Compound; Space group; Case; Method; Remark; Result; expt.
niobium oxide NbO; Pm3̄m; -; PBEsol+U; -; density of states N(E) averaged over approximately E_F ± 0.4 eV 0.412 states/eV per atom; -
scandium silicide Sc₄Si₃; I4̄3d; carbon dopant on a silicon site, 1 in 12; GGA-PBEsol; -; energy of substitution 1.68 eV; -
MoNi₂ intermetallic; Cmcm; (001) surface plane, 10.4 Å film; WC; doubtful: it includes the strain energy of another functional's geometry; surface energy γ 2.55 J/m^2; -
MgPbSSe; P6̄m2; (112̄0) surface plane, 6.0 Å film; HISS; -; VBM depth below vacuum 5.47 eV; -
Sc₈As₃SeS₄; R3̄m; iodine dopant on a sulfur site (site 1 of 2), 1 in 8; PET-MAD-S 1.6 (machine-learned potential); -; energy of substitution 3.37 eV; -
sodium gold cobalt oxide Na₂AuCoO₄; Amm2; (010) surface plane, 5.4 Å film; r²SCAN; not the ground state; "average nearest-neighbor distance 1.961 Å; height difference between the highest and lowest nuclei in the film 3.578 Å; shortest interatomic distance d_min 1.822 Å"; -
calcium thallium iodide CaTl₂I₄; C2/m; -; r²SCAN; -; computed lowest direct band-gap energy E_dir 3.126 eV; -
copper gallium aluminum oxide Cu₂GaAlO₄; Pmma; neutral oxygen monovacancy (next to 1 Al, 1 Cu and 2 Ga), 32-atom cell; evGW0@r²SCAN; -; "computed width of the largest electronic gap close to E_F 2.852 eV; computed gap between the highest occupied and lowest unoccupied levels 2.852 eV"; undoped CuAl0.5Ga0.5O2 (alloy, R-3m): band gap = 2.84 eV (optical absorption)